DFT results

1. Rb12Sc3In11O26 (R3), neutral In vacancy: DFT (r2SCAN) total magnetic moment difference (cell with one vacancy minus perfect cell) 1 μ_B
2. silver tantalate (AgTaO3) (R-3c, rhombohedral): r2SCANh net magnetization 0.00 μB/atom
3. La2W3O12 (C2/c), (110) surface: DFT (r2SCAN) (remark: perhaps lowered by a distortion) γ_surf 0.55 J/m^2
4. Ca2Y2HfCO2N2 (R3m, rhombohedral): DFT (r2SCAN) bulk modulus 151 GPa
5. Ba7Ta6O21 (P63/mmc, hexagonal): r2SCAN+rVV10 bulk modulus 136 GPa
6. PdAg4Au7 (P-3m1, trigonal): DFT (r2SCAN) formation energy -0.07 eV/atom
7. SbS (C2/c): Slack's formula on r2SCAN+rVV10's elastic constants κ_lat at 300 K from Slack's equation 0.2 W m⁻¹ K⁻¹
8. Sr2PBr (R-3m, rhombohedral), Rb_Sr: r2SCAN+rVV10, against HSE06's band edges acceptor ionization energy 0.78 eV, depth ΔE of the deepest defect level from the closer of E_c and E_v 0.78 eV, acceptor-related emission peak energy 1.12 eV, classical energy barrier to non-radiative capture at the defect 0.96 eV
9. PdCu2Al3 (P-3m1), neutral Cu vacancy, Cu-rich: DFT (r2SCAN) energy of formation 0.19 eV
10. Ca4Ga6O12(O2) (Cmc21, orthorhombic), (111) facet: DFT (r2SCAN) (remark: may be polar) γ_surf 1.27 J/m^2
11. cubic Laves phase CaPt2: DFT (r2SCAN) net magnetization 0.00 μB/atom
12. protoenstatite (magnesium metasilicate): DFT (r2SCAN) shear modulus G 69 GPa, Young's modulus 174 GPa [measured: shear modulus 63 GPa (protoenstatite, 298 K, isotropic average); MgSiO3 (phase not stated): Young's modulus 90 GPa (ceramic)]
13. PbIr2S4 (210) surface (Fd-3m, cubic): DFT (r2SCAN) (remark: perhaps lowered by a distortion) γ_surf 0.56 J/m^2
14. wadeite-type Rb2TiSi3O9: DFT (r2SCAN) calculated density 3.60 g/cm³, E_compound − E_competing phases -36 meV/atom, cohesive energy E_c 6.02 eV/atom
15. dicalcium manganate (Ca2MnO4) (Pbam, orthorhombic), (001) facet: DFT (r2SCAN) γ_surf 1.08 J/m^2
16. K2Zn3H8 (P4bm): DFT (r2SCAN) calculated density 2.66 g/cm³, E_compound − E_competing phases 36 meV/atom, cohesive energy E_c 2.06 eV/atom
17. Ni5Al6 (Cmcm, orthorhombic): DFT (r2SCAN) bulk modulus 159 GPa
18. KBaBi(BO3)2 (C2/m, monoclinic): r2SCAN+rVV10 electron density-of-states effective mass 1.24 m₀, hole DOS mass 3.26 m₀, smallest vertical gap to the next band up among states near the conduction band edge 0.55 eV, minimum directional electron effective mass 0.54 m₀, electron effective mass in the heaviest direction 1.49 m₀, splitting between the spin-up and spin-down conduction band minima 0.00 eV
19. Zr2NbC3 (Fddd): DFT (r2SCAN) bulk modulus 258 GPa
20. Cs3Li2CuTe3 (Pmmn): HSE06+D3 cell volume per atom 30.9 A^3/atom
21. BeSnP2 (I-42d): DFT (r2SCAN) calculated density 3.96 g/cm³, E_compound − E_competing phases 4 meV/atom, cohesive energy E_c 3.75 eV/atom
22. K2MnSbO6 (Pnma, orthorhombic): a learned potential, on a structure that the potential relaxed and DFT didn't MLIP-relaxed volume (no DFT relaxation) 15.42 A^3/atom, MLIP formation energy (MLIP-relaxed structure, no DFT relaxation) -1.771 eV/atom, ΔE_MLIP vs. competing phases (MLIP-relaxed, not DFT-relaxed) 49 meV/atom
23. V2MoO8 (Cm, monoclinic): hybrid DFT (HSE06) calculated smallest direct gap 2.72 eV
24. DyTm3O6 (Ia-3), neutral O vacancy, O-rich: DFT (r2SCAN) energy of formation 7.21 eV
25. NbMo2Au2 (I4/mmm, tetragonal): vdW-DF-cx cell volume per atom 16.4 A^3/atom
26. CaMgAlPN4 (Pc): DFT (r2SCAN) net magnetization 0.00 μB/atom
27. calcium scandium oxide (CaSc2O4) (Cmcm, orthorhombic): DFT (r2SCAN) cell volume per atom 11.8 A^3/atom [measured: CaSc2O4 (Pnma): volume 12.20 Å³/atom (diffraction)]
28. Ag2Pd2O7 (Fd-3m, cubic): DFT (r2SCAN) calculated density 7.22 g/cm³, E_compound − E_competing phases 91 meV/atom, cohesive energy E_c 3.32 eV/atom, density of states at the Fermi energy 0.33 per eV per atom
29. Tl4TiO4 (110) surface (I-4, tetragonal): r2SCAN+rVV10 VBM depth below vacuum 5.15 eV
30. BeZnAsI (P3m1, trigonal): r2SCAN+rVV10 shear modulus G 14 GPa, Young's modulus 38 GPa
31. K2WMo2O10 (P212121, orthorhombic): r2SCAN+U+rVV10 shear modulus G 28 GPa, Young's modulus 67 GPa
32. TiMoAl2Si2 (Amm2, orthorhombic): DFT (r2SCAN) calculated density 4.82 g/cm³, E_compound − E_competing phases 68 meV/atom, cohesive energy E_c 4.92 eV/atom, density of states at the Fermi energy 0.24 per eV per atom